Calculated properties

Calculations on Nb$_2$RuCu [P4/mmm, #123] with PET-OMat-S (machine-learned potential) yield an elastic constant C44 of 87.59 GPa, a Poisson's ratio (Hill average) of 0.365, a longitudinal speed of sound in a polycrystal of 5.337 km/s, a transverse speed of sound in a polycrystal of 2.458 km/s and an elastic Debye temperature of 329.3 K.
Calculations on ordered Si$_{0.5}$Sn$_{0.5}$ [P3m1, #156] (under biaxial strain of +1% in the (11$\bar{2}$0) plane) with PBEsol yield a lattice constant a of 4.229 Å, a lattice constant c of 10.60 Å, a density of 4.496 g/cm³, a mean distance to the nearest neighbour of 2.527 Å, a shortest distance from Si to its first shell of neighbours of 2.363 Å and a longest distance from Si to its first shell of neighbours of 2.604 Å.
Calculations on Cu$_2$ScAlO$_4$ [P$\bar{3}$m1, #164] with r2SCAN yield an elastic constant C33 of 487.4 GPa and an elastic constant C44 of 29.03 GPa.
Calculations on ordered Ge$_{0.5}$Sn$_{2.5}$N$_4$ [Pm, #6] with PET-MAD-S 1.6 (machine-learned potential) yield a lowest optical phonon at the zone centre (negative if imaginary) of -28.28 cm⁻¹.
Calculations on ordered MnSe$_{0.25}$Te$_{0.75}$ [Pmm2, #25] (under +5.4% shear between [100] and [001]) with vdW-DF-cx yield a net moment of 0.00 μB/atom.
With PBE+D3, we obtain for CdSnO3 [R32] (remark: doubtful: it includes the strain energy of another functional's geometry) an energy of formation of -1.56 eV/atom.
With LDA, we obtain for L12 Ni3Ge [Pm-3m] a lowest optical phonon at the zone centre (negative if imaginary) of 168.0 cm⁻¹.
With HSE06@PBE, we obtain for a freestanding sheet of ordered In$_{0.5}$Ga$_{0.5}$Se (isotropic in-plane strain of +1%) a computed band gap of 2.29 eV.
Calculations on CoMo$_2$ [Fmmm, #69] with vdW-DF-cx yield an energy of formation of 0.04 eV/atom.
With PBEsol, we obtain for ordered ZnS$_{0.5}$Se$_{0.5}$ [P3m1, #156] (under biaxial strain of +2% in the (11$\bar{2}$0) plane) a hole mass (harmonic mean over directions) of 0.323 m_e, an energy relative to the unstrained cell of 5.960 meV/atom and a mean in-plane stress, positive in tension of 2.513 GPa.
With PBE, we obtain for Na$_2$LiSbO$_4$ [P$\bar{6}$m2, #187] ((0001) in-plane biaxial strain of +1%, no out-of-plane cell relaxation) an energy relative to the unstrained cell of 1.461 meV/atom and a mean in-plane stress, positive in tension of 1.772 GPa.
With PBEsol, we obtain for AsBNP [P3m1, #156] a volume of 13.7 Å³/atom.
Calculations on LiRu$_2$CuO$_6$ [R32, #155] with PBE yield a density of 6.020 g/cm³, a mean distance to the nearest neighbour of 1.915 Å, a lattice constant a of 5.133 Å, a lattice constant c of 13.37 Å and a mean distance from the Ru site to its 6 nearest neighbours of 1.968 Å.
With LDA, we obtain for WTaS$_4$ [P2$_1$/m, #11] (at p = 6 GPa) a density of states within about 0.4 eV of the Fermi level of 0.332 states/eV per atom.
With SevenNet-0 (machine-learned potential), we obtain for MnFeNi$_6$ [P4/mmm, #123] ((001) in-plane biaxial strain of +1.5%, no out-of-plane cell relaxation) an energy relative to the unstrained cell of 5.713 meV/atom and a mean in-plane stress, positive in tension of 5.300 GPa.
Calculations on Ba$_2$Ni$_4$Ge$_5$ [Cmcm, #63] with PBE yield a largest spin moment on one atom of 0.000 μB.
Calculations on PdCoNi [P-6m2] with EAM (force field) yield a bulk modulus of 154 GPa.
Calculations on 1T-SnSe2 [P-3m1] (-2% uniaxial strain along [1-100]) with rev-vdW-DF2 yield a volume of 26.7 Å³/atom. Measurements on unstrained SnSe2 (P-3m1) find a volume of 25.73 Å³/atom (diffraction).
Calculations on ordered In$_{0.5}$Al$_{0.5}$P [P3m1, #156] (under biaxial strain of +2% in the (11$\bar{2}$0) plane) with PET-MAD-S 1.6 (machine-learned potential) yield an energy relative to the unstrained cell of 8.263 meV/atom and a mean in-plane stress, positive in tension of 2.814 GPa.
Calculations on YCrSi$_2$O$_7$ [Cmme, #67] with PBE+U yield an energy of formation of -3.15 eV/atom.
With PBE, we obtain for zinc-blende CdS [F-43m] (+3% biaxial strain in the (001) plane) a density of 4.543 g/cm³, a mean distance to the nearest neighbour of 2.582 Å, a shortest distance from S to its first shell of neighbours of 2.582 Å, a longest distance from S to its first shell of neighbours of 2.582 Å and a strain normal to the (001) plane of -4.361 %. Experimentally, unstrained CdS (cubic, F-43m) has a density of 4.82 g/cm³.
Calculations on SnSiGe2 [P3m1] (-1.6% biaxial strain in the (0001) plane) with WC yield a computed band gap of 0.00 eV.
With HSE06, we obtain for cubic aluminum nitride [F$\bar{4}$3m, #216] a computed band gap of 4.57 eV. Measurements on AlN (F-43m) find a band gap of 5.34 eV (zinc blende, indirect).
Calculations on ordered HfS$_{1.5}$Se$_{0.5}$ [P3m1, #156] with SevenNet-l3i5+D3(BJ) (machine-learned potential) yield a volume of 22.5 Å³/atom.
Calculations on LaTiO3 [P3m1] with PBE yield a density of states within about 0.2 eV of the Fermi level of 0.474 states/eV per atom, a spin polarisation near the Fermi level of 96.75 % and a largest spin moment on one atom of 0.867 μB. Experiment gives LaTiO3 (orthorhombically distorted perovskite, Pnma) an ordered moment of 0.46 μB (for Ti, neutron scattering).
With PBEsol, we obtain for PZO (PbZrO$_3$) [P4mm, #99] (under biaxial strain of -2% in the (001) plane) (remark: doubtful) an energy relative to the unstrained cell of 7.543 meV/atom.
Calculations on aluminum oxide (Al$_2$O$_3$) [R$\bar{3}$, #148] with HSE06 yield a computed band gap of 7.50 eV. In the lab, Al2O3 (α, R-3c) shows a band gap of 8.8 eV (direct).
Calculations on In6GaAs7 [R3m] with SevenNet-0 (machine-learned potential) yield a shear modulus (Hill average) of 17.71 GPa, a Young's modulus (Hill average) of 46.65 GPa, an elastic constant C11 of 69.46 GPa, an elastic constant C12 of 31.54 GPa, an elastic constant C13 of 28.48 GPa and an elastic constant C33 of 66.82 GPa.
With r2SCAN, we obtain for ordered Ta$_{0.5}$Nb$_{0.5}$ [Pm$\bar{3}$m, #221] a density of states within about 0.2 eV of the Fermi level of 1.385 states/eV per atom and a mean Fermi velocity of 5.751 10⁵ m/s.
Calculations on Co$_2$Ni$_2$PbGe [P3m1, #156] (at p = 2.5 GPa) with PBEsol yield a density of states within about 0.2 eV of the Fermi level of 0.897 states/eV per atom.
With PET-OMat-S (machine-learned potential), we obtain for ScCuSTe [Pmm2] (-2% uniaxial strain along [001]) a lowest optical phonon at the zone centre (negative if imaginary) of 82.62 cm⁻¹.
With PBE, we obtain for GeSi11C2 [R3m] (remark: doubtful: it includes the strain energy of another functional's geometry) an energy of formation of 0.27 eV/atom.